First-principles data

With GLLB-SC, we obtain for Cd3ZnS4 (Pm) (on the lattice of Cd3ZnSe4) a harmonic mean of the directional hole effective masses of 0.471 m_e.
With GGA-PBEsol, we obtain for CsRbCl2 (P-3m1, trigonal) (remark: doubtful) a harmonic mean of the directional hole effective masses of 1.918 m_e.
Calculations on Cd2MnZnTe4 (Cm) with GGA-PBE yield a harmonic mean of the directional hole effective masses of 0.160 m_e.
Calculations on a two-dimensional (2D) nanosheet of WMoS4 (both in-plane lattice constants changed by +0.5%) with GGA-PBE (remark: doubtful) yield a harmonic mean of the directional hole effective masses of 2.534 m_e.
Calculations on SnSi5C6 (P3m1, trigonal) (biaxially strained by -2.4% in the (0001) plane, cell otherwise fixed) with TPSS yield a harmonic mean of the directional hole effective masses of 0.590 m_e.
With revTPSS, we obtain for Y2In3AlN6 (Cm, monoclinic) (using the Y2Sc3AlN6 cell parameters) (remark: doubtful) a harmonic mean of the directional hole effective masses of 0.276 m_e.
With DFT-LDA, we obtain for Pb2BiTaO6 (I4/m, tetragonal) a harmonic mean of the directional hole effective masses of 0.448 m_e.
With GGA-PBEsol, we obtain for Li2VNbO6 (R-3) a harmonic mean of the directional hole effective masses of 1.964 m_e.
With r²SCAN, we obtain for ZrGeSi2O8 (P3, trigonal) (remark: doubtful) a harmonic mean of the directional hole effective masses of 2.575 m_e.
With GGA-PBE, we obtain for rock-salt sodium iodide a harmonic mean of the directional hole effective masses of 0.777 m_e.
With GGA-PBE, we obtain for CaAl2ZrO6 (P4/mmm, tetragonal) a harmonic mean of the directional hole effective masses of 0.778 m_e.
With r²SCAN, we obtain for InBN2 (R3m, rhombohedral) a harmonic mean of the directional hole effective masses of 0.359 m_e.
Calculations on CdZn5STe5 (P3m1, trigonal) with r²SCAN yield a harmonic mean of the directional hole effective masses of 0.353 m_e, a shear modulus (VRH average) of 21.80 GPa, a polycrystalline Young's modulus (Hill) of 57.08 GPa, an elastic stiffness coefficient c11 of 78.21 GPa and an elastic stiffness coefficient c12 of 36.91 GPa.
Calculations on In2BN3 (P3m1) with GGA-PBEsol (remark: doubtful: the gap is so narrow that the bands may be inverted) yield a harmonic mean of the directional hole effective masses of 0.158 m_e.
Calculations on Sn3N4 (tin nitride) (I-43d, cubic) with LAK (remark: doubtful) yield a harmonic mean of the directional hole effective masses of 1.524 m_e.
Calculations on HgZn5S4Se2 (Cm, monoclinic) with GGA-PBE yield a harmonic mean of the directional hole effective masses of 0.350 m_e.
Calculations on Na2ZnPbO4 (C2221) with r²SCAN yield a harmonic mean of the directional hole effective masses of 1.210 m_e.
With r²SCAN, we obtain for HfSiO4 (P-6m2) (remark: doubtful) a harmonic mean of the directional hole effective masses of 2.129 m_e.
Calculations on YScSi2O7 (C2, monoclinic) with GGA-PBE (remark: doubtful) yield a harmonic mean of the directional hole effective masses of 2.422 m_e.
With GGA-PBE, we obtain for InGaO3 (R32, rhombohedral) (remark: doubtful) a harmonic mean of the directional hole effective masses of 2.574 m_e.
Calculations on InGa4P5 (Imm2) with TASK yield a harmonic mean of the directional hole effective masses of 0.243 m_e.
With r²SCAN, we obtain for Sc2In2GaN5 (R3m, rhombohedral) (+2% uniaxial strain parallel to [0001]) a harmonic mean of the directional hole effective masses of 0.474 m_e.
Calculations on cubic spinel ZIS with GGA-PBEsol yield a harmonic mean of the directional hole effective masses of 0.913 m_e.
Calculations on WMo3Te8 (Imm2, orthorhombic) with GGA-PBE (remark: doubtful) yield a harmonic mean of the directional hole effective masses of 1.294 m_e.
With PW91, we obtain for MgZnO2 (Cm, monoclinic) (+4.5% uniaxial strain parallel to [001]) a harmonic mean of the directional hole effective masses of 0.846 m_e.
With MS2, we obtain for Pb2TiSnO6 (Amm2, orthorhombic) (remark: doubtful) a harmonic mean of the directional hole effective masses of 0.679 m_e.
With SCAN, we obtain for HfGeO4 (hafnium germanate) (R-3m, rhombohedral) (remark: doubtful) a harmonic mean of the directional hole effective masses of 2.349 m_e.
Calculations on YTaO4 (yttrium tantalate) (P-4m2, tetragonal) with AM05 yield a harmonic mean of the directional hole effective masses of 1.335 m_e.
With r2SCAN+rVV10, we obtain for orthorhombic GeS (Pnma) a harmonic mean of the directional hole effective masses of 1.023 m_e and a highest phonon frequency at q = 0 for the cell used in the calculation of 338.6 1/cm. Measurements on it find a hole mass of 1.59 m_e (orthorhombic layered, along b, 77 K, ARPES).
With GGA-PBE, we obtain for elpasolite dipotassium sodium hexafluoroaluminate (remark: doubtful) a harmonic mean of the directional hole effective masses of 3.973 m_e.
Calculations on ZnSnO3 (zinc metastannate) (R32, rhombohedral) (initial space group R32) with GGA-PBEsol yield a harmonic mean of the directional hole effective masses of 1.656 m_e, a shear modulus (VRH average) of 56.37 GPa, a polycrystalline Young's modulus (Hill) of 152.3 GPa, an elastic stiffness coefficient c11 of 273.2 GPa and an elastic stiffness coefficient c12 of 153.9 GPa.
Calculations on MgZn2O3 (Cm, monoclinic) with revPBE yield a harmonic mean of the directional hole effective masses of 0.727 m_e.